Calculated properties

1. HfZr3S8 [P-4m2]: PBE electron effective mass m* 0.18 mₑ
2. trigonal Be1 Se1 Te1 Zn1 [P3m1]: HSE06@PBE calculated min. direct gap 2.091 eV
3. CdPbSTe [P3m1]: PET-MAD-S 1.6 (machine-learned potential) ΔH<sub>f</sub> -0.49 eV atom⁻¹
4. Ta3NbC4 [C2/m]: r2SCAN near-Fermi-level density of states (DOS, window half-width ≈ 0.2 eV) 0.327 states/eV per atom
5. orthorhombic germanium monotelluride [Pnma]: PBEsol (remark: doubtful) volume 25.8 Å³ per atom [expt.: GeTe (Fm-3m): volume = 27.16 Å³/atom (diffraction)]
6. tetragonal K2 O6 Ta1 V1 [P4mm]: PBE ΔH<sub>f</sub> -2.44 eV atom⁻¹
7. trigonal Bi3 Ge1 Sc1 Se7 [P3m1]: HSEsol calculated min. direct gap 1.065 eV
8. rock-salt TiN [Fm-3m], +0.5% uniaxial strain along [111]: PBE volume 9.6 Å³ per atom [expt.: unstrained TiN (Fm-3m): volume = 9.51 Å³/atom (diffraction)]
9. trigonal ordered Cd<sub>0.5</sub>Hg<sub>0.5</sub>BeS<sub>2</sub> [P3m1]: PBE+D3 ΔH<sub>f</sub> -0.66 eV atom⁻¹
10. cubic Co3 Cr1 Ga2 W2 [Pn-3m]: PBE ΔH<sub>f</sub> -0.02 eV atom⁻¹
11. monoclinic O7 Sc1 Si2 Y1 [C2], +3% isotropic strain within the (010) plane: PBEsol mean in-plane stress σ<sub>∥</sub> (positive = tensile) 7.668 GPa
12. tetragonal Al2 Ni1 Ru1 [P4/mmm], (001) plane strained biaxially by -3%, remaining dimensions unchanged: r2SCAN near-Fermi-level density of states (DOS, window half-width ≈ 0.2 eV) 0.317 states/eV per atom, mean carrier speed at the Fermi energy 5.814 10⁵ m/s
13. orthorhombic C1 Ge4 Si4 Ta1 [Imm2]: MACE-MPA-0 (machine-learned potential) ΔH<sub>f</sub> 0.19 eV atom⁻¹
14. orthorhombic Cr2 F2 Ge1 O4 [Pnma]: r2SCAN (remark: not the ground state) electron effective mass m* 1.43 mₑ
15. cubic Ba1 Co3 Ir4 O12 [Im-3]: r2SCAN largest local spin magnetic moment μ<sub>spin</sub> 2.260 μB
16. Al4AsP3 [P-43m], +1.5% biaxial strain in the (111) plane: PBE volume 22.0 Å³ per atom
17. cubic Fe1 Ru1 [Pm-3m], +2% isotropic strain within the (001) plane: PBEsol magnetic moment 0.00 μB per atom
18. hexagonal NiSe [P63/mmc], +2% biaxial strain in the (0001) plane: PBEsol near-Fermi-level density of states (DOS, window half-width ≈ 0.2 eV) 0.691 states/eV per atom, strain energy per atom 7.620 meV per atom, mean in-plane stress σ<sub>∥</sub> (positive = tensile) 4.127 GPa
19. CSi7 [Amm2], -1.2% biaxial strain in the (100) plane: LDA near-Fermi-level density of states (DOS, window half-width ≈ 0.2 eV) 0.090 states/eV per atom, strain energy per atom 3.686 meV per atom, mean in-plane stress σ<sub>∥</sub> (positive = tensile) -2.884 GPa
20. cubic C1 Ga4 [Pm-3m]: MS2 volume 16.0 Å³ per atom
21. rhombohedral As1 Br1 Li2 Na2 [R3m]: PBE ΔH<sub>f</sub> -0.81 eV atom⁻¹
22. tetragonal Al2 F9 In1 [P4/mmm]: PBE volume 14.4 Å³ per atom
23. zinc aluminate spinel [Fd-3m], under uniaxial strain of -2.4% in the [001] direction: rigid-ion Morse (force field) strain energy per atom 2.248 meV per atom, uniaxial stress σ (positive in tension) -3.119 GPa
24. Nb<sub>4</sub>AlC<sub>3</sub> MAX phase, -1.5% isotropic strain within the (11-20) plane: r2SCAN lattice parameter a 3.114 angstrom, lattice constant c 23.89 angstrom, calculated density 7.109 g cm⁻³, average nearest-neighbor distance 2.255 angstrom, minimum first-shell coordination distance d<sub>min</sub> of Nb 2.142 angstrom, longest Nb–X distance (X = first-shell neighbor) 2.248 angstrom [expt.: unstrained Nb4AlC3 (413 MAX phase, P63/mmc): density = 7 g/cm³; unstrained Nb4AlC3 (P63/mmc): a = 3.13, c = 24.121 Å (powder, X-ray diffraction)]
25. tetragonal ordered Zr<sub>0.25</sub>Hf<sub>0.75</sub>O<sub>2</sub> [P-4m2], in the ZrTi<sub>3</sub>O<sub>8</sub> lattice: optB88-vdW (remark: doubtful) directionally averaged hole effective mass (harmonic mean) 0.972 mₑ
26. tetragonal titania [P4<sub>2</sub>/nmc], in the HfO<sub>2</sub> lattice: HSE06 calculated min. direct gap 3.594 eV [expt.: unstrained TiO2 (anatase, I41/amd): smallest direct gap = 3.5 eV]
27. spinel ZnIn2O4 [Fd-3m], +1% biaxial strain in the (001) plane: PBE calculated min. direct gap 1.117 eV
28. CsCaH3 [Pm-3m]: LDA static dielectric constant 9.8
29. Ni3Te2 [P21/m], +1% biaxial strain in the (001) plane, other dimensions held: PBEsol calculated energy band gap 0.00 eV
30. monoclinic Hf3 Si5 Ti2 Zr2 [C2], external pressure of 1.5 GPa: PBEsol volume 17.0 Å³ per atom
31. Ni2In-type Mn<sub>2</sub>Sn, under uniaxial strain of +1% in the [1-100] direction: PBE lattice parameter a 4.523 angstrom, calculated density 7.898 g cm⁻³, minimum first-shell coordination distance d<sub>min</sub> of Mn 2.600 angstrom, longest Mn–X distance (X = first-shell neighbor) 2.974 angstrom, average lateral strain -0.309 % [expt.: unstrained Mn2Sn (filled NiAs (B8) type, P63/mmc): a = 4.385, c = 5.504 Å (Mn-saturated at 475 C, X-ray diffraction)]
32. hexagonal ordered MnS<sub>0.5</sub>Se<sub>0.5</sub> [P-6m2], external pressure of 4 GPa: LDA near-Fermi-level density of states (DOS, window half-width ≈ 0.2 eV) 0.826 states/eV per atom, mean carrier speed at the Fermi energy 2.769 10⁵ m/s, degree of spin polarisation around E<sub>F</sub> -23.64 %, largest local spin magnetic moment μ<sub>spin</sub> 2.285 μB